DFT (PBE) gives Fe<sub>5</sub>CuSe<sub>6</sub> (R-3) (+0.5% isotropic strain within the (0001) plane) a lattice constant a of 6.634 Å, a lattice constant c of 15.31 Å, a density of 6.968 g/cm³, a mean distance to the nearest neighbour of 2.469 Å, a shortest distance from Fe to its first shell of neighbours of 2.411 Å and a longest distance from Fe to its first shell of neighbours of 2.634 Å.

PBEsol+D3(BJ) gives antifluorite Rb<sub>2</sub>Se (Fm-3m) (+1.6% isotropic strain within the (110) plane) a mean electronic relative permittivity of 3.382 and a long-wavelength refractive index (mean over directions) of 1.839.

PET-OMat-S (machine-learned potential) gives YGaAlN3 (P3m1) (remark: without LO-TO splitting) a highest zone-center phonon frequency of 628 cm-1.

DFT (PBE) predicts that a freestanding sheet of HfZrSe<sub>2</sub>Te<sub>2</sub> (in-plane strain: +3%, biaxial) (remark: doubtful) has a density of states within about 0.2 eV of the Fermi level of 0.119 states/eV per atom.

GW (G0W0 from PBE) predicts that t-ZrO<sub>2</sub> (-3.6% isotropic strain within the (001) plane) has a calculated smallest direct gap of 5.980 eV. As measured, ZrO2 (tetragonal, P42/nmc) has a smallest direct gap of 5.87 eV (film, nanostructure, 5 nm layers in Al2O3 nanolaminate, Al2O3 absorption subtracted, optical transmission and reflection).

DFT-LDA gives Ba<sub>2</sub>ZrTiO<sub>6</sub> (P4/mmm) (uniaxial [100] strain of +1.2%) a calculated smallest direct gap of 2.287 eV.

HSEsol gives SrTiO<sub>3</sub> (Amm2) a calculated smallest direct gap of 3.959 eV. When SrTiO3 (Pm-3m) is measured, the smallest direct gap is 3.74 eV (photoelectrolysis quantum efficiency).

DFT (PBE) predicts that SnCaHf<sub>2</sub>O<sub>6</sub> (Amm2) has a calculated smallest direct gap of 3.320 eV.

RPBE predicts that LuVS<sub>4</sub> (I4<sub>1</sub>/amd) (remark: doubtful: it includes the strain energy of another functional's geometry) has a formation energy of -1.07 eV/atom.

PET-MAD-S 1.6 (machine-learned potential) predicts that Ga<sub>3</sub>PAsSb (Imm2) has a lowest optical phonon at the zone centre (negative if imaginary) of 67.85 cm⁻¹.

DFT (PBEsol) gives GaBi5 (P-62m) a formation energy of 0.10 eV/atom.

DFT-LDA gives LaYAl<sub>2</sub>O<sub>6</sub> (R32) (uniaxial [11-20] strain of +1.2%) (remark: doubtful: the cells may differ in a second way, such as a distortion that only some of them made, so their differences needn't come from the stated change) a calculated band gap of 4.13 eV.

RPBE gives cubic perovskite SrRuO<sub>3</sub> (remark: not the ground state) a density of states within about 0.2 eV of the Fermi level of 0.414 states/eV per atom, a spin polarisation near the Fermi level of -9.27 % and a largest spin moment on one atom of 1.077 μB. Experiment gives SrRuO3 (Pnma) an ordered moment of 1.4 μB (for Ru, at a low temperature, by neutron diffraction, on a powder).

DFT-LDA gives CdAu<sub>2</sub>Sn (F-43m) a density of states within about 0.2 eV of the Fermi level of 0.357 states/eV per atom and a mean Fermi velocity of 11.56 10⁵ m/s.

DFT-LDA gives LaHfCoAu (Amm2) a density of states within about 0.2 eV of the Fermi level of 0.796 states/eV per atom and a mean Fermi velocity of 3.437 10⁵ m/s.

DFT (r2SCAN) predicts that CoPtPdMn (Pmmm) (uniaxial [010] strain of -2.4%) has a net magnetic moment of 0.00 μB/atom.

DFT-LDA predicts that an isolated sheet of ordered AlTe0.25Se0.25S0.5 has a calculated band gap of 1.35 eV.

DFT-LDA predicts that ordered Hf<sub>0.5</sub>Zr<sub>0.5</sub>S<sub>2</sub> (P-4m2) (remark: doubtful: it includes the strain energy of another functional's geometry) has a formation energy of -1.50 eV/atom.

PW91 gives ordered Si<sub>0.5</sub>Ge<sub>0.5</sub> (Pmma) (+2.4% isotropic strain within the (100) plane) (remark: without LO-TO splitting) a highest zone-center phonon frequency of 453 cm-1. When Si0.5Ge0.5 (diamond-type random alloy, Fd-3m) is measured, the highest zone-centre phonon is 490 cm⁻¹ (film, 300 K, Raman scattering).

DFT-LDA predicts that CdI2-type FeBr<sub>2</sub> (P-3m1) has a density of states within about 0.2 eV of the Fermi level of 0.864 states/eV per atom, a mean Fermi velocity of 1.278 10⁵ m/s, a spin polarisation near the Fermi level of -100 % and a largest spin moment on one atom of 3.530 μB. Measurements on it find an ordered moment of 4.4 μB (CdI2 type, for Fe, extrapolated to 0 K).

PET-OMAD-S (machine-learned potential) predicts that W<sub>3</sub>GeSi<sub>5</sub> (Cm) (remark: without LO-TO splitting) has a highest zone-center phonon frequency of 414 cm-1.

DFT (PBEsol) predicts that ordered Ni<sub>2</sub>Ge<sub>0.75</sub>Si<sub>0.25</sub> (Imm2) has a density of states within about 0.4 eV of the Fermi level of 0.531 states/eV per atom.

DFT (PBE) gives GaAl<sub>2</sub>N<sub>3</sub> (Cm) (+0.5% isotropic strain within the (001) plane) a lattice constant a of 11.63 Å, a lattice constant b of 3.173 Å, a lattice constant c of 7.455 Å, a density of 4.139 g/cm³, a mean distance to the nearest neighbour of 1.916 Å and a shortest distance from Al to its first shell of neighbours of 1.898 Å.

DFT (PBEsol) gives AlSc<sub>6</sub>InN<sub>8</sub> (C2/m) a mean distance from the Al site to its 6 nearest neighbours of 2.157 Å.

PBE+U predicts that K<sub>2</sub>Bi<sub>2</sub>Mn<sub>2</sub>O<sub>7</sub> (P-3m1) has a lattice constant a of 6.120 Å and a lattice constant c of 8.347 Å.

DFT (PBEsol) predicts that Ag<sub>2</sub>PbGeS<sub>4</sub> (Ama2) has a volume of 24.1 Å³/atom.

MACE-MPA-0 (machine-learned potential) gives Si<sub>3</sub>CO<sub>8</sub> (C2) (+0.75% isotropic strain within the (001) plane) a volume of 12.5 Å³/atom.

HSE03 gives Rb2AuGaCl6 (Fm-3m) a calculated band gap of 0.21 eV.

DFT (PBEsol) gives a freestanding sheet of ZrSeTe a density of states within about 0.2 eV of the Fermi level of 0.307 states/eV per atom.

DFT (PBEsol) predicts that NaLaHf<sub>2</sub>O<sub>6</sub> (P4/mmm) has a formation energy of -3.33 eV/atom.

DFT (PBEsol) gives VNbC<sub>2</sub> (P4/mmm) a formation energy of -0.54 eV/atom.

DFT-LDA predicts that alpha-PbO (-1.5% biaxial strain in (001), no Poisson relaxation) has an energy relative to the unstrained cell of 4.592 meV/atom and a mean in-plane stress, positive in tension of -2.709 GPa.